DFT results

Q: What does r²SCAN+D3(BJ) give for SiBr3 (C2/m) (+3.38% shear strain between [100] and [010])?
A: The calculated band gap Eg is 4.53 eV.

Q: What does rVV10 give for orthorhombic WTe3O12 (Pmm2)?
A: The ΔEf is -1.00 eV per atom.

Q: What does DFT-PBE give for ferroelectric orthorhombic ZrO2?
A: The ΔEf is -3.44 eV per atom.
Experimentally, ZrO2 (baddeleyite, P21/c) has a formation enthalpy of -1100.6 kJ/mol (298 K).

Task: estimate the SevenNet-l3i5 (machine-learned potential) result for tetragonal SnZrBa2O6 (P4/mmm).
Answer: GH 88.76 GPa, VRH Young's modulus 221.7 GPa, c11 267.1 GPa, c12 98.64 GPa, c13 81.34 GPa and c33 268.1 GPa

Task: estimate the DFT-PBEsol result for an ultrathin sheet of InSe (strained +0.75% along both in-plane axes).
Answer: directionally averaged hole effective mass (harmonic mean) 3.872 m_e, energy difference ΔE with respect to the unstrained lattice 0.788 meV atom⁻¹ and average in-plane stress (tensile positive) 0.529 N/m

Q: What does MACE-MPA-0 (machine-learned potential) give for rhombohedral RuTiO3 (R3c) (-2% (0001) biaxial strain)?
A: The energy difference ΔE with respect to the unstrained lattice is 4.649 meV atom⁻¹ and the mean in-plane normal stress in the tension-positive convention is -3.632 GPa.

Task: estimate the PET-MAD-S 1.6 (machine-learned potential) result for an ultrathin sheet of VWSe2Te2 (+3% uniaxial strain along the shortest lattice vector).
Answer: energy difference ΔE with respect to the unstrained lattice 6.004 meV atom⁻¹ and σ2D (uniaxial, tensile positive) 1.818 N/m

Task: estimate the DFT (LDA) result for Mo2S3Te (P3m1).
Answer: calculated lowest direct bandgap 0.887 eV

Task: estimate the PET-OMat-S (machine-learned potential) result for rhombohedral Al4GaAs5 (R3m).
Answer: GH 39.50 GPa and VRH Young's modulus 98.63 GPa

Q: What does DFT-r2SCAN give for orthorhombic MnCs2Te2 (Ibam)?
A: The calculated band gap Eg is 1.94 eV.

Task: estimate the DFT-PBEsol result for monoclinic Nb3HfSi4 (Pm).
Answer: ⟨d⟩ from the Nb site to its 7 NNs 2.653 Å

Q: What does DFT-PBE give for Mn2CoNi (Pmmm) (at 8 GPa)?
A: The density of states N(E) averaged over approximately EF ± 0.4 eV is 1.248 states/eV per atom and the highest spin magnetic moment among all atomic sites is 2.236 μB.

Task: estimate the PET-OMat-S (machine-learned potential) result for tetragonal Pd2Co3Fe5 (P4/mmm).
Answer: c44 95.64 GPa, Voigt-Reuss-Hill Poisson ratio ν_VRH 0.331, polycrystalline longitudinal sound velocity 5.388 km s⁻¹, vt (polycrystal) 2.710 km s⁻¹ and θD from the mean sound velocity 390.5 K

Task: estimate the LAK result for hexagonal VWSe4 (P-6m2) (uniaxial strain ∥ [1-100]: -2.25%, transverse dimensions constant).
Answer: magnetic moment per atom 0.16 μB per atom

Q: What does MACE-MPA-0 (machine-learned potential) give for Ni2PI (P3m1) (remark: doubtful: it relaxed to a cell whose proportions differ from the given one's by over 8%)?
A: The c44 is 4.14 GPa, the Voigt-Reuss-Hill Poisson ratio ν_VRH is 0.326, the polycrystalline longitudinal sound velocity is 2.708 km s⁻¹, the vt (polycrystal) is 1.376 km s⁻¹ and the θD from the mean sound velocity is 162.6 K.

Q: What does DFT-PBEsol give for monoclinic Ni3PdSi4 (Pm) (+1.5% (001) biaxial strain)?
A: The average volume per atom is 12.7 Å^3/atom.

Task: estimate the r²SCAN+D3(BJ) result for WSe3 (P4/ncc).
Answer: average volume per atom 28.6 Å^3/atom

Q: What does DFT-PBEsol give for CsRbPtCl6 (F-43m) (at 2 GPa)?
A: The calculated band gap Eg is 1.66 eV.

Q: What does DFT-PBEsol give for rhombohedral KNbO3 (R3m)?
A: The average volume per atom is 12.9 Å^3/atom.
Experiment gives KNbO3 (P4mm) a volume of 12.98 Å³/atom (diffraction).

Task: estimate the rigid-ion Morse (force field) result for trigonal GeSiO4 (P321) (P321 configuration, 62% heteroatomic pairs) (remark: doubtful).
Answer: total energy with respect to the P63-ordered phase 8.554 meV atom⁻¹

Task: estimate the DFT-PBE result for monoclinic Al2Mg2Sr (Cm).
Answer: average volume per atom 26.0 Å^3/atom

Q: What does DFT-PBE give for CsKH6HfO6 (R3) (remark: doubtful: it relaxed to a cell whose proportions differ from the given one's by over 8%)?
A: The ΔEf is -1.66 eV per atom.

Q: What does DFT-r2SCAN give for La3Si2N3O4 (I-4m2)?
A: The ΔEf is -2.42 eV per atom.

Q: What does PBE0@PBE give for monoclinic W4S3Se4Te (Cm) (-0.8% [010] uniaxial strain)?
A: The calculated lowest direct bandgap is 2.449 eV.

Task: estimate the DFT-r2SCAN result for PbFCl-type NdOCl.
Answer: magnetic moment per atom 1.00 μB per atom

Task: estimate the DFT-PBE result for Na2WSe4 (P-62m).
Answer: calculated lowest direct bandgap 0.237 eV

Task: estimate the DFT-PBE result for NbN (Fm-3m).
Answer: density of states N(E) averaged over approximately EF ± 0.2 eV 0.501 states/eV per atom and ΔE relative to I41md 148.0 meV atom⁻¹

Task: estimate the DFT-PBEsol result for monoclinic NiPtFe2 (P2/m).
Answer: density of states N(E) averaged over approximately EF ± 0.2 eV 0.897 states/eV per atom, spin polarisation in the vicinity of the Fermi level -57.18 % and highest spin magnetic moment among all atomic sites 2.805 μB

Q: What does PET-OMat-S (machine-learned potential) give for Sn2GeSi (Cm) (-0.8% uniaxial strain along [100])?
A: The energy difference ΔE with respect to the unstrained lattice is 0.478 meV atom⁻¹ and the uniaxial stress (tension positive) is -0.663 GPa.

Q: What does SevenNet-l3i5 (machine-learned potential) give for orthorhombic SnS (Pnma) (-1% [001] uniaxial strain)?
A: The lowest optical-branch frequency at the BZ center (negative for an imaginary mode) is 23.81 1/cm.

Q: What does DFT (LDA) give for orthorhombic Mo2WNbGe8 (Pmmm) (uniaxial strain ∥ [100]: +2%, transverse dimensions constant)?
A: The calculated band gap Eg is 0.00 eV.

Task: estimate the PET-MAD-S 1.6+D3(BJ) (machine-learned potential) result for rhombohedral Al2Sc3Y2N7 (R3m).
Answer: average volume per atom 11.2 Å^3/atom